DFT results

r²SCAN gives Cu2 Mg1 O4 (No. 227) a magnetic moment of 0.6 μ_B/atom. r2SCAN+U predicts that Cl6 Mn1 Zr1 (No. 148) has an average volume per atom of 25 A^3/atom. GGA-PBE gives B2 C2 Ho1 (No. 127) (remark: 4f levels left out) a calculated energy gap of 0.0 eV. GGA-PBE gives Bi2 Sn1 Zr5 (No. 12) a magnetic moment of 0.0 μ_B/atom. r2SCAN+rVV10 predicts that AgBiTe₂ (silver bismuth telluride) (No. 156) has a D_calc of 7.32 g/cm³, a ΔE vs. competing phases of 29 meV atom⁻¹ and a cohesive energy (E_coh) of 2.85 eV per atom. In experiments on AgBiTe2 (phase not stated), the density is 8.14 g/cm³ (X-ray density). r2SCAN+rVV10 gives F8 K1 Ni2 (No. 2) a formation energy of -2.1 eV per atom. GGA-PBE gives Ru2 Si1 Ta1 (No. 139) a K_0 of 255 GPa. r2SCAN+U predicts that As1 Fe1 Mn1 O5 (No. 15) has a D_calc of 4.49 g/cm³. r²SCAN gives Ba2 C1 O6 Si1 (No. 1) a formation energy of -2.8 eV per atom. r²SCAN predicts that MnFeCoNi5 (Pmmm) has a maximum local magnetic moment of 3.46 μB, a magnetization of 1.52 T, an abs((N_↑ − N_↓)/(N_↑ + N_↓)) at E_F of 34 % and an E(lowest non-FM order) − E(FM) of 79 meV per magnetic atom. HSE gives Ba4 F14 Xe1 (No. 87) a formation energy of -2.7 eV per atom. r2SCAN+U predicts that CoF₃ (cobalt trifluoride) (No. 12) has a maximum local magnetic moment of 3.15 μB, a magnetization of 0.00 T and an E(lowest non-FM order) − E(FM) of -158 meV per magnetic atom. As measured, CoF3 (rhombohedral VF3 type, R-3c) has an ordered moment of 4.4 μB (for Co, neutron diffraction). r2SCAN+U gives F1 Fe1 O3 V1 (No. 9) a spin polarisation of the current along its most favourable direction of 0.0 %, a largest altermagnetic band splitting of 0.00 eV, an average altermagnetic (AM) splitting of opposite-spin bands of 0.000 eV and a stabilization energy of the best altermagnetic state over the best non-altermagnetic state of -1.9 meV per magnetic atom. a test of r2SCAN+U+rVV10's magnetic order (no splitting calculated) predicts that CrCl₂ (chromium(II) chloride) (No. 58) has an average altermagnetic spin splitting (HSE06) of 0.000 eV. r2SCAN+rVV10 gives As4 Sn1 Te4 (No. 164) an average volume per atom of 27 A^3/atom. r2SCAN+rVV10 predicts that S4 Zr1 (No. 65) has a formation energy of -0.6 eV per atom. r2SCAN linear response, mean field gives Mg1 Mn4 Te5 (No. 63) (transition: Néel) a mean-field Néel temperature T_N from linear-response theory of 459 K. GGA-PBE predicts that ZnTiN₂ (zinc titanium nitride) (No. 33) has a magnetic moment of 0.0 μ_B/atom. r2SCAN+U gives Gd2Ge2WSiO12 (P312) an average volume per atom of 12 A^3/atom. r²SCAN predicts that Al1 Na1 S6 Sn2 (No. 122) has a D_calc of 2.93 g/cm³, a ΔE vs. competing phases of 37 meV atom⁻¹ and a cohesive energy (E_coh) of 3.70 eV per atom. PBEsol+DMFT at 600 K with a fixed double counting predicts that Co4 Mn2 Sb1 Sn1 (No. 123) (double counting: fixed, kelvin: 600) has a spectral weight on magnetic ions normalised to the total at the poorer edge of the DMFT energy gap, assigned 0 if there is no gap or a broad band sets it of 0.0 %. r²SCAN gives LuRhBe (P63/mmc) a formation energy of -0.6 eV per atom. r²SCAN predicts that Yb2FeP2 (Ibam) has a maximum local magnetic moment of 2.79 μB, a magnetization of 0.00 T, an abs((N_↑ − N_↓)/(N_↑ + N_↓)) at E_F of 0.0 % and an E(lowest non-FM order) − E(FM) of -18 meV per magnetic atom. r²SCAN predicts that Al4 Co8 Fe3 Ti1 (No. 123) has a formation energy of -0.4 eV per atom. r²SCAN gives Ga1 Na1 O6 Ti2 (No. 6) (without spin polarization) a formation energy of -2.8 eV per atom. HSE gives Ba2CdH6 (I4/mmm) a formation energy of -0.4 eV per atom. r²SCAN predicts that O2 Rb1 Tm1 (No. 166) has an average volume per atom of 16 A^3/atom. Experiment gives it a volume of 16.57 Å³/atom (diffraction). r2SCANh predicts that F1 K1 O2 Ru1 (No. 88) has a maximum local magnetic moment of 0.96 μB and a magnetization of 0.00 T. GGA-PBE gives Ca2 Nb1 Ni3 Sb3 (No. 44) a magnetic moment of 0.0 μ_B/atom. r2SCAN+D4 gives Au1 Cl1 Te2 (No. 63) an average volume per atom of 27 A^3/atom. Experimentally, it has a volume of 26.16 Å³/atom (diffraction). r²SCAN gives rhombohedral lanthanum aluminate (No. 167) a D_calc of 6.51 g/cm³, a ΔE vs. competing phases of -70 meV atom⁻¹ and a cohesive energy (E_coh) of 6.83 eV per atom. Experimentally, LaAlO3 (R-3c) has a density of 6.51 g/cm³ (pseudocubic perovskite, single crystal, 298 K). r2SCAN+U gives ZnSb₂O₄ (zinc antimonite) (No. 135) (without spin polarization) a D_calc of 5.69 g/cm³.